We ran r2SCAN+rVV10 on SnAs2 (Pa-3) and found that its energy of formation is -0.05 eV/atom.
When ZrCoZn (Cmcm, no. 63) is calculated with r²SCAN, the energy of formation is -0.30 eV/atom.
We ran r²SCAN on LuAsSe (Pnma) and found that its energy of formation is -1.53 eV/atom.
We ran r²SCAN on CaPt₄In₆ (P-6m2, no. 187) and found that its energy of formation is -0.67 eV/atom.
When YIn₂ (I4₁/amd, no. 141) is calculated with r²SCAN, the energy of formation is -0.56 eV/atom.
We ran r²SCAN on Ca₂NdNbO₆ (P2₁/c, no. 14) and found that its energy of formation is -3.29 eV/atom.
We ran rev-vdW-DF2 on CaGa8Ge3Br32 (C2/m) and found that its energy of formation is -0.83 eV/atom.
When MgSeO₄ (magnesium selenate) (Cmcm, no. 63) is calculated with HSE06, the energy of formation is -1.46 eV/atom. Experimentally, MgSeO4 (phase not stated) has a formation enthalpy of -968.51 kJ/mol (298 K).
When Hf27N26 (Fm-3m) (no spin) is calculated with r²SCAN, the energy of formation is -1.85 eV/atom.
When CdGaSbSe (Pca2₁, no. 29) is calculated with r2SCAN+rVV10, the energy of formation is -0.44 eV/atom.
When Tl₄SnI₆ (P4/mnc, no. 128) is calculated with r2SCAN+rVV10, the energy of formation is -0.68 eV/atom.
When RhSb (Pnma, no. 62) is calculated with r²SCAN, the energy of formation is -0.52 eV/atom.
We ran r²SCAN on Cu8Ga7TcO16 (P1) and found that its energy of formation is -1.24 eV/atom.
When AlSb₂Se₂Cl₄ (P-1, no. 2) is calculated with r2SCAN+rVV10, the energy of formation is -1.10 eV/atom.
We ran r²SCAN on NbAs2 (C2/m) and found that its energy of formation is -0.61 eV/atom.
When Mg₇Ni₁₆SnO₃₂ (I-42m, no. 121) is calculated with r2SCAN+U, the energy of formation is -1.53 eV/atom.
When BiSb₃ (R-3m, no. 166) is calculated with r2SCAN+rVV10, the energy of formation is 0.01 eV/atom.
When Ga16Sn7OsO32 (Cm) is calculated with r2SCANh, the energy of formation is -1.74 eV/atom.
We ran r²SCAN on rock-salt burnt lime (no spin) and found that its energy of formation is -3.23 eV/atom. In experiments on CaO (Fm-3m), the formation enthalpy is -635.5 kJ/mol (298.15 K).
We ran r²SCAN on Ac₃Rh₂ (R-3, no. 148) and found that its energy of formation is -0.62 eV/atom.
When orthorhombic potassium sulfocyanide is calculated with HSE06, the energy of formation is -0.43 eV/atom. In the lab, it shows a formation enthalpy of -48.62 kcal/mol (298 K, thiocyanate).
We ran r2SCAN+U on ZrV₂O₆ (Cm, no. 8) and found that its energy of formation is -2.86 eV/atom.
We ran r2SCAN+rVV10 on LiZnP (lithium zinc phosphide) (F-43m, no. 216) and found that its energy of formation is -0.64 eV/atom.
We ran r2SCAN+rVV10 on La4O (Pm-3m) and found that its energy of formation is -1.23 eV/atom.
We ran r2SCAN+rVV10 on chalcopyrite lithium aluminum ditelluride and found that its energy of formation is -0.83 eV/atom.
We ran r²SCAN on rhombohedral LaOF (R-3m) and found that its energy of formation is -4.17 eV/atom. Measurements on it find a formation enthalpy of -1211 kJ/mol (powder, 298 K, oxide melt drop solution calorimetry).
When CuAlOTe (P4/nmm) is calculated with r²SCAN, the energy of formation is -1.08 eV/atom.
When Ag3InGa2Te6 (I-4) is calculated with HSE06+D3, the energy of formation is -0.30 eV/atom.
We ran r2SCAN+rVV10 on CuCd₂AlTe₄ (I-42m, no. 121) and found that its energy of formation is -0.44 eV/atom.
When In4Se3S2 (P21/m) is calculated with r2SCAN+rVV10, the energy of formation is -0.64 eV/atom.
We ran GGA-PBEsol on Hf₃Ni₃Sb₄ (I-43d, no. 220) and found that its energy of formation is -0.63 eV/atom.
When Zn2Ta2VO8 (C2/c) is calculated with HSE06, the energy of formation is -2.47 eV/atom.